Simulation summary

| Formula | Symmetry | measured | Method | Average volume per atom [Å³ per atom] |
|---|---|---|---|---|
| YScPt | P-62m | - | r2SCAN meta-GGA | 23 |
| La3BC2Br2 | Pnma | volume = 22.01 Å³/atom (diffraction) | r2SCAN meta-GGA | 22 |
| MoCo4Pt | F-43m | - | r2SCAN meta-GGA | 12 |
| Ca2MnCu3Ge4 (calcium manganese copper germanide) | #115 | - | r2SCAN meta-GGA | 18 |
| TlAcMn2O6 | Imm2 | - | r²SCAN+U | 12 |
| KRuCl4 (potassium ruthenium chloride) | #2 | - | r²SCAN+rVV10 | 24 |
| YSc4Sb5 (yttrium scandium antimonide) | #71 | - | r²SCAN+rVV10 | 26 |
| Ti2CrPt9 intermetallic | #123 | - | r2SCAN meta-GGA | 15 |
| ErCuIn intermetallic | #189 | - | r2SCAN meta-GGA | 20 |
| MgSc2HfN4 (magnesium scandium hafnium nitride) | #10 | - | r2SCAN meta-GGA | 11 |
| PrHIBr | #164 | - | r²SCAN+rVV10 | 27 |
| MoFe2Pt3 intermetallic | #123 | - | r2SCAN meta-GGA | 14 |
| SrLaCu2O5 | P4/mmm | - | r2SCAN meta-GGA | 13 |
| Y2Au12Si7 (yttrium gold silicide) | #147 | - | r2SCAN meta-GGA | 18 |
| CaCuPdF6 (calcium copper palladium fluoride) | #102 | - | r2SCAN meta-GGA | 14 |
| Zr3Ag5 intermetallic | #123 | - | r2SCAN meta-GGA | 19 |
| Ba3Au3Sn | C2/m | - | r2SCAN meta-GGA | 33 |
| Li2SrSe2 (lithium strontium selenide) | #164 | - | r2SCAN meta-GGA | 23 |
| Y4GePSe2 | P2/m | - | r2SCAN meta-GGA | 24 |
| Ca3Au5 intermetallic | #189 | - | r2SCAN meta-GGA | 23 |
| Cr2OCl2 | #70 | - | r²SCAN+U | 19 |
| Ba2Sn2Ge | C2/m | - | r2SCAN meta-GGA | 34 |
| ordered Ba0.4Sr0.6Nb2O6 | #1 | - | r2SCAN meta-GGA | 14 |
| alpha-Eu2Mo3O12 | - | volume = 13.86 Å³/atom (300 K, diffraction) | r2SCAN meta-GGA | 14 |
| Ba4TeAt4 | #12 | - | r²SCAN+rVV10 | 47 |
| Sc5Ni2Te (scandium nickel telluride) | #140 | - | r2SCAN meta-GGA | 20 |
| LaPtCuGa5 intermetallic | #44 | - | r2SCAN meta-GGA | 18 |
| Tl2AgNpBr8 (thallium silver neptunium bromide) | #10 | - | r²SCAN+U | 36 |
| C9H12N2O5 | C2 | - | r²SCAN+rVV10 | 8 |
| BaFeP2O7 | P21/c | - | r²SCAN+U | 14 |
| Pd3Sb2S2 | I213 | - | r2SCAN meta-GGA | 20 |
| Lu(SeO3)Cl | #62 | - | r2SCAN meta-GGA | 18 |